First-principles data

Formula  Symmetry  Case  Method  Result  expt.
monoclinic double perovskite Sr2LuTaO6  -  -  DFT (PBE)  formation energy from the elements -3.17 eV atom⁻¹  -
NaCr5Se8  C2/m  -  r2SCAN fit to orders  magnon bandwidth W from a fit to the energies of magnetic configurations 70 meV; Weiss constant from a fit to ordered spin states 234 K; spin-wave stiffness constant from a fit to the energies of magnetic configurations 78 meV Å²  -
cubic La1 N3 Re1  Pm-3m, #221  -  r2SCAN meta-GGA  magnetic moment 0.00 μ_B/atom  -
La3YTe6  R-3c  share: 10  PBE0 with 10% exact exchange  PBE0 band gap with 10% exact exchange 1.36 eV  -
triclinic Br4 Fe1 Rb2  P-1, #2  -  r2SCAN+U  cell volume per atom 36.7 Å³/atom  -
triclinic Co1 Cs3 O5  P-1, #2  -  r2SCAN+U  formation energy from the elements -1.25 eV atom⁻¹  -
MnScSb2O6  P-1  -  r2SCAN+rVV10  modulus of rigidity 25 GPa; Young modulus 63 GPa  -
Tm5Si3C  P63/mcm  -  r2SCAN meta-GGA  mass per unit volume 8.33 g/cm³; E_compound − E_competing phases 32 meV/atom; electronic density of states at the Fermi level N(EF) 0.65 per eV per atom  -
orthorhombic rubidium beryllium phosphate (RbBePO4)  Pna2_1, #33  -  DD-RSH-CAM with spin-orbit coupling  calculated VBM–CBM gap 9.87 eV  -
TlB3O6  C2  -  r2SCAN+rVV10  bulk modulus 56 GPa  -
cubic cesium hexafluoroantimonate (CsSbF6)  Fm-3m, #225  -  DFT (PBE)  cell volume per atom 30.4 Å³/atom  CsSbF6 (R-3): volume 18.62 Å³/atom (diffraction)
tetragonal Cr1 Ir1 Pt2  P4/mmm, #123  -  r2SCAN meta-GGA  largest local moment 2.86 Bohr magnetons; magnetisation μ0M 0.51 T; magnitude of the spin polarization at the Fermi level 54 %; E(lowest non-FM order) − E(FM) 67 meV per magnetic atom  -
monoclinic vanadium monoxide (VO)  C2/m, #12  -  r2SCAN linear response, Monte Carlo  Néel temperature from linear-response theory 844 K  -
tetragonal Ce1 Mn2 Si2  I4/mmm, #139  -  r2SCAN meta-GGA  cell volume per atom 17.8 Å³/atom  -
BaLu3ZrN5  R3m  -  r2SCAN meta-GGA  modulus of rigidity 98 GPa; Young modulus 243 GPa  -
orthorhombic Cr1 Ge1 Li1 S4  Imma, #74  -  r2SCAN meta-GGA  formation energy from the elements -0.82 eV atom⁻¹  -
rhombohedral K1 Pb1 Rh3 S2  R-3m, #166  -  r2SCAN meta-GGA  magnetic moment 0.00 μ_B/atom  -
Cr2O3F  Cc  -  r2SCAN+U  formation energy from the elements -2.36 eV atom⁻¹  -
monoclinic Cd2 O5 U1  C2/c, #15  -  r2SCAN meta-GGA  mass per unit volume 7.70 g/cm³; E_compound − E_competing phases 22 meV/atom; atomization energy per atom 5.01 eV atom⁻¹  -
Tl3BaCl5  I4/mmm  -  a fit to the RPA's screening (on r2SCAN's bands)  inverse range of the dielectric screening 1.22 Å⁻¹  -
BeNiO3  R3m  -  r2SCAN+rVV10  formation energy from the elements -1.70 eV atom⁻¹  -
tetragonal Cl4 Cu1 Ga1  P-42c, #112  -  HSE06 hybrid DFT  magnetic moment 0.00 μ_B/atom  -
CuGeI3  P3m1  -  r2SCAN+D4  mass per unit volume 5.28 g/cm³; E_compound − E_competing phases 36 meV/atom  -
double perovskite Ba2ScNbO6  -  compare: mixture  DFT (PBE)  volume per atom (PBE) 14.23 Å³/atom; GGA-PBE formation energy E_form -3.118 eV atom⁻¹  -